## zinc blende GaP
HSE06 results
computed smallest valence-to-conduction band separation at the same k-point: 2.79 eV
computed band gap with SOC: 2.23 eV
observed: smallest direct gap 2.8 eV (zincblende, 0 K), band gap 2.24 eV (p-type)

## Cs₄Mg₇Ge₆Sb₁₀ (space group R3c)
HSE06 results
computed smallest valence-to-conduction band separation at the same k-point: 1.12 eV

## Ta₇O₁₆(BO₃) (space group Pm)
r²SCAN results
computed smallest valence-to-conduction band separation at the same k-point: 3.14 eV

## K₂PdTe (space group Cmcm)
HSE06 results
computed smallest valence-to-conduction band separation at the same k-point: 1.69 eV
computed band gap with SOC: 1.57 eV
density: 4.05 g/cm^3
energy above the convex hull of competing phases: 3 meV per atom

## ZrSn2Se4 (space group Pbam)
HSE06 results
computed smallest valence-to-conduction band separation at the same k-point: 1.05 eV

## CaLaAgS₃ (space group Pnma)
r²SCAN results
computed smallest valence-to-conduction band separation at the same k-point: 1.89 eV

## MgSe₂ (space group Pnnm)
HSE06 results
computed smallest valence-to-conduction band separation at the same k-point: 2.16 eV

## Cu₄TiSe₄ (space group R3m)
HSE06 results
computed smallest valence-to-conduction band separation at the same k-point: 1.16 eV
density: 5.50 g/cm^3
energy above the convex hull of competing phases: -57 meV per atom
observed: Cu4TiSe4 (cubic, sulvanite-related 2x2x2 superstructure, F-43c): smallest direct gap 1.31 eV (powder, diffuse reflectance)